{"formula": "NbWSe4", "sg": "Pmmn", "case": "(010) surface", "xc": "r2SCAN+rVV10", "E_surf [J/m²]": 0.2}
{"formula": "Y12Pd6Al(111) surface", "sg": "Im-3, cubic", "xc": "DFT-r2SCAN", "E_surf [J/m²]": 1.1}
{"formula": "B2 AgZn", "xc": "DFT-r2SCAN", "G [GPa]": 27, "elastic modulus (E) [GPa]": 74}
{"formula": "CdAlSbS", "sg": "Pmn21", "xc": "DFT-r2SCAN", "r2SCAN high-frequency relative permittivity": 7.75}
{"formula": "Nd2CuO4-type La2PdO4", "xc": "DFT-r2SCAN", "mean atomic volume [Å³/atom]": 15, "expt.": "volume = 14.82 Å³/atom (diffraction)"}
{"formula": "RuBe4(100) surface", "sg": "Cmcm, orthorhombic", "xc": "DFT-r2SCAN", "vacuum work function [eV]": 5.0}
{"formula": "CuInAl4S8", "sg": "R3m, rhombohedral", "xc": "DFT-r2SCAN", "r2SCAN high-frequency relative permittivity": 6.36}
{"formula": "Sr2Ge3O8", "sg": "P63mc, hexagonal", "xc": "DFT-r2SCAN", "theoretical density [g/cm3]": 5.07, "signed distance to the hull of all other phases (positive above) [meV per atom]": 213, "crystal binding energy relative to isolated atoms [eV atom⁻¹]": 5.07}
{"formula": "V5AlC2", "sg": "Immm", "xc": "DFT-r2SCAN", "mean atomic volume [Å³/atom]": 11}
{"formula": "ZrNbHgC", "sg": "P63mc, hexagonal", "xc": "DFT-r2SCAN", "G [GPa]": 75, "elastic modulus (E) [GPa]": 193}
{"formula": "MgBeS2", "sg": "I-42d", "xc": "DFT-r2SCAN", "phononic thermal conductivity κph parallel to the crystallographic a axis at 300 K from the BTE at the r2SCAN level [W/m-K]": 25.52, "lattice thermal conductivity along the b axis at 300 K (BTE, r2SCAN) [W/m-K]": 25.52, "κph ∥ c (300 K, BTE, r2SCAN) [W/m-K]": 21.45, "phonon mean free path at 50% cumulative lattice thermal conductivity at 300 K (BTE, r2SCAN) [nm]": 93.6, "direction-averaged phonon thermal conductivity of the isotopically pure crystal at 300 K from the Boltzmann transport equation with r2SCAN [W/m-K]": 25.02, "τ_4ph⁻¹/τ_tot⁻¹ for heat-carrying modes (r2SCAN-BTE, T = 300 K) [%]": 5.5}
{"formula": "AuIrSe4", "sg": "P2/m", "xc": "DFT-r2SCAN", "compression modulus [GPa]": 54}